According to DFT-PBEsol, cubic TiCo (space group #221) (under biaxial strain of -4.5% in the (001) plane, other dimensions fixed) (remark: not the ground state; without LO-TO splitting) has a highest Γ-point phonon frequency of 277 cm^-1.

At the DFT-PBEsol level, monoclinic ordered Ge0.25Si0.75O2 (space group #12) (remark: without LO-TO splitting) shows a highest Γ-point phonon frequency of 898 cm^-1.

At the PBE+D3(BJ) level, 1T-niobium disulfide (space group #164) (remark: without LO-TO splitting) shows a highest Γ-point phonon frequency of 405 cm^-1. Measurements on NbS2 (3-layer polytype, R3m) find a highest zone-centre phonon of 450 cm⁻¹ (Raman spectroscopy).

According to DFT-PBEsol, hexagonal SrFCl (space group #194) (lattice parameters set to SrFBr values) (remark: without LO-TO splitting) has a highest Γ-point phonon frequency of 288 cm^-1.